Calculated properties

DFT-HSE06 gives WNi2 (Immm, orthorhombic) (+2% biaxial strain in the (001) plane, other dimensions held) a calculated VBM–CBM gap of 0.00 eV.

DFT-HSE06 gives Cd5ZnSeS3Te2 (Cm, monoclinic) (-3% biaxial strain in the (010) plane) a calculated VBM–CBM gap of 1.60 eV.

revM11 gives Mg4TaVAs6 (Cm, monoclinic) a calculated VBM–CBM gap of 5.17 eV.

HSE03+SOC gives Sc2SiTe (R-3m, rhombohedral) (-1% biaxial strain in the (10-10) plane) a calculated VBM–CBM gap of 0.00 eV.

DFT-r2SCAN predicts that SrCaF2 (R-3m) has a calculated VBM–CBM gap of 0.00 eV.

DFT-PBEsol gives HfV2O (Cmmm, orthorhombic) a calculated VBM–CBM gap of 0.00 eV.

DD-r2SCANH predicts that hexagonal MoTe2 (+2% uniaxial strain along [0001]) has a calculated VBM–CBM gap of 1.25 eV. Experiment gives unstrained MoTe2 (2H, P63/mmc) a band gap of 0.86 eV (300 K, near-infrared transmission in diamond anvil cell).

DFT-r2SCAN gives Ba2SrCu3O6 (C2/m, monoclinic) (+2.4% biaxial strain in the (100) plane) a calculated VBM–CBM gap of 0.00 eV.

r2SCAN+D3(BJ) gives TeOF2 (Pca2_1, orthorhombic) a calculated VBM–CBM gap of 3.90 eV.

DFT-HSE06 predicts that Na4Ag2PSb (Amm2, orthorhombic) has a calculated VBM–CBM gap of 1.17 eV.

DD-RSH-CAM predicts that K4ZnP2 (R-3m) has a calculated VBM–CBM gap of 2.24 eV.

DFT-HSE06 gives TiWCoCu (Pmmm, orthorhombic) a calculated VBM–CBM gap of 0.00 eV.

DFT-HSE06 gives MgRh2In (P4/mmm) a calculated VBM–CBM gap of 0.00 eV.

DFT-HSE06 gives GaSb (R-3m, rhombohedral) (remark: doubtful) a calculated VBM–CBM gap of 0.48 eV. In experiments on GaSb (F-43m), the band gap is 0.68 eV (300 K).

PBE0+SOC predicts that K2MgSiTe4 (I-4) has a calculated VBM–CBM gap of 2.99 eV.

DFT-HSE06 gives TiTa2Sb (Ama2, orthorhombic) a calculated VBM–CBM gap of 0.00 eV.

DFT-HSE06 gives NaBaLaBr6 (P3) a calculated VBM–CBM gap of 5.15 eV.

DFT-HSE06 gives ZnO (+2% uniaxial strain along [11-20]) a calculated VBM–CBM gap of 2.48 eV. Measurements on unstrained ZnO (wurtzite, P63mc) find a band gap of 3.2 eV.

B3PW91 predicts that ordered Ba0.8Sr0.2Te (R-3m, rhombohedral) (+3.6% uniaxial strain along [0001]) has a calculated VBM–CBM gap of 2.75 eV.

evGW@r2SCAN predicts that NaAg2BiBrCl5 (P1, triclinic) has a calculated VBM–CBM gap of 5.16 eV.

SCAN+rVV10 predicts that Mg2CdZn3Te6 (P3m1, trigonal) has a calculated VBM–CBM gap of 1.52 eV.

DFT-PBEsol predicts that Cs2TiF4Cl2 (C2/m, monoclinic) (at 2 GPa) has a calculated VBM–CBM gap of 3.17 eV.

HISS gives ScCo2Sn (Fm-3m) (at 15 GPa) a calculated VBM–CBM gap of 0.00 eV.

DFT-r2SCAN gives CaPb2SnTe4 (P2/m, monoclinic) a calculated VBM–CBM gap of 0.78 eV.

DFT-PBEsol predicts that Ba3As2Bi (P-62m, hexagonal) (remark: doubtful: the gap is so narrow that the bands may be crossed or inverted) has a calculated VBM–CBM gap of 0.03 eV.

DFT-HSE06 predicts that NbRh2Hg (I4/mmm, tetragonal) has a calculated VBM–CBM gap of 0.00 eV.

TM predicts that BaRh2Sn (R-3m, rhombohedral) has a calculated VBM–CBM gap of 0.00 eV.

evGW0@r2SCAN gives PbGe2Br6 (C2/m, monoclinic) a calculated VBM–CBM gap of 3.47 eV.

DFT-HSE06 gives InRuAs (P-62m) (on the lattice of MgRuAs) a calculated VBM–CBM gap of 0.00 eV.

DFT-r2SCAN predicts that Cs2Te (Fm-3m, cubic) has a calculated VBM–CBM gap of 2.18 eV. Measurements on Cs2Te (Pnma) find a band gap of 3.2 eV (p-type).

DFT-HSE06 gives MgSnN2 (I41/amd) a calculated VBM–CBM gap of 2.94 eV. Experimentally, MgSnN2 (alloy, Fm-3m) has a band gap of 2.3 eV.

DD-r2SCANH predicts that HgAg2SiS4 (I-42m, tetragonal) has a calculated VBM–CBM gap of 1.55 eV.